First-principles data

1. Ba2Rh4BiSb3 in P-4m2: DFT-r2SCAN magnitude of the Bi quadrupole coupling constant 509 MHz, highest-frequency Bi NQR line 84.8 MHz
2. LiCdInF6 in P42nm: r2SCAN shifted to the HSE06 gap RI at 589 nm (polarization ⊥ c) 1.48, index of refraction along c at a wavelength of 589 nm 1.51
3. K2UPuN4 in P2/m: DFT-r2SCAN magnetic moment at the U site 0.12 Bohr magnetons, magnetic moment at the Pu site 3.63 Bohr magnetons
4. Ta2NbSi2 in P4/mbm: DFT-r2SCAN Si–Si nearest-neighbor distance 2.42 Å, Ta–Si nearest-neighbor distance 2.59 Å, Nb–Si nearest-neighbor distance 2.64 Å
5. LaScRhSi2 in I-4m2: DFT-r2SCAN average Bader volume of La 21.7 Å³, average Bader volume of Sc 10.9 Å³, average Bader volume of Rh 23.1 Å³, average Bader volume of Si 21.1 Å³
6. NiAs-type CuSn in P63/mmc: DFT-r2SCAN bare Drude plasma energy 8.26 eV, minimum unscreened plasma energy over polarizations 7.66 eV, energy of the lowest plasmon mode 14.49 eV, −Re(ε)/Im(ε) at a wavelength of 633 nm 1.0, solar absorptivity of the opaque material 21 %, visible light transmittance of a 10 nm film 15 %
7. La2Np2O9 in P-1: r2SCAN+U average Bader volume of La 18.8 Å³, average Bader volume of Np 14.2 Å³, average Bader volume of O 13.9 Å³
8. CaAgO2 in Cmmm: DFT-r2SCAN small-sphere absorption in water over the 400–700 nm range 42 μm²/μm³, small-sphere absorption in water over the 700–1350 nm range 13 μm²/μm³
9. CsAgIn2Cl8 in R-3: r2SCAN+rVV10 electron occupation of the 5p subshell per cesium atom 6.0, DOS-weighted average of E − E_VBM over occupied Cs 5p states -6.78 eV, electron occupation of the 4d subshell per silver atom 9.9, DOS-weighted average of E − E_VBM over occupied Ag 4d states -1.32 eV, electron occupation of the 5s subshell per indium atom 0.8, DOS-weighted average of E − E_VBM over occupied In 5s states -6.99 eV
10. Na3NpS4 in P2/c: r2SCAN shifted to the HSE06 gap index of refraction along c at a wavelength of 589 nm 1.66, refractive index n at 589 nm for polarisation normal to (100) 2.81, refractive index along the b axis at 589 nm 3.14
11. SrPdBN in P4/nmm: DFT-r2SCAN mean Bader charge on strontium atoms 1.50 e, mean Bader charge on palladium atoms -0.37 e, mean Bader charge on boron atoms 0.98 e, mean Bader charge on nitrogen atoms -2.11 e
12. RbB3O5 in C2/c: DFT-r2SCAN volume per atom 10.8 Å3/atom [experimental value: RbB3O5 (P212121): volume 12.39 Å³/atom (diffraction)]
13. KLiSr2Cl6 in R3: DFT-HSE06 calculated direct band gap 6.80 eV, calculated band-gap energy (incl. SOC) 6.78 eV
14. Ba3Mg2Zn4 in C2/m: DFT-r2SCAN elastic modulus c46 -3.5 GPa
15. RbTlSnTe2 in C2/m: r2SCAN+rVV10 formation energy from the elements -0.55 eV/atom
16. Pd15Ga4Bi in P4/mmm: DFT-r2SCAN calculated band-gap energy (incl. SOC) 0.00 eV